compound & symmetry & case & expt. & method & remark & result \\
\hline
AgRu & #187 & - & - & r²SCAN & - & density of states N(E) averaged over approximately E$_F$ ± 0.2 eV 1.342 states/eV per atom; avg. Fermi velocity v$_F$ 3.430 10⁵ m/s \\
Fe2CoAl & P4/mmm & - & - & GGA-PBE & - & ΔH$_f$ -0.2 eV/atom \\
CaPd$_2$Si$_2$ & #139 & at 6 GPa & - & r²SCAN & - & theoretical band-gap energy 0.0 eV \\
HGaO$_2$ & #58 & - & HGaO2 (Pnma): formation enthalpy = -705.1 kJ/mol, or -1.827 eV/atom (powder, from solubility measurements and heat-capacity entropy) & LDA & - & ΔH$_f$ -1.9 eV/atom \\
Ba$_2$PbHf$_3$O$_9$ & #123 & -0.75% biaxial strain in the (110) plane & - & GGA-PBE & - & effective mass of electrons 0.92 m_0 \\
cubic perovskite lead titanate & - & - & - & HSEsol & - & theoretical E$_g$^dir 2.721 eV \\
MnFe$_2$ & #12 & +2.4% uniaxial strain along [001] & - & GGA-PBE & - & density of states N(E) averaged over approximately E$_F$ ± 0.4 eV 1.110 states/eV per atom; maximum atom-resolved spin moment 1.666 Bohr magnetons \\
Sn2Ge2Se5S3 & - & sheet, +2.4% biaxial strain in its plane & - & LDA & - & harmonic average of the effective mass of holes over crystal directions 0.391 m_0 \\
Ni$_4$CuSn$_5$ & #83 & - & - & GGA-PBEsol & - & density of states N(E) averaged over approximately E$_F$ ± 0.2 eV 0.552 states/eV per atom \\
zinc-blende AlAs & F-43m & at 1 GPa & AlAs (F-43m) at ambient pressure: volume = 22.67 Å³/atom (diffraction) & GGA-PBEsol & - & cell volume per atom 23 Å³ per atom \\
α-quartz silica & #152 & -1% biaxial strain in the (0001) plane & unstrained SiO2 (P3221): highest zone-centre phonon = 1157 cm⁻¹ (1.5 K, infrared reflectivity fit) & PET-OMat-S (machine-learned potential) & without LO-TO splitting & highest phonon wavenumber at q = 0 (without LO–TO splitting) 1134 1/cm \\
InAuO & #67 & - & - & GGA-PBE & - & density of states N(E) averaged over approximately E$_F$ ± 0.4 eV 0.117 states/eV per atom \\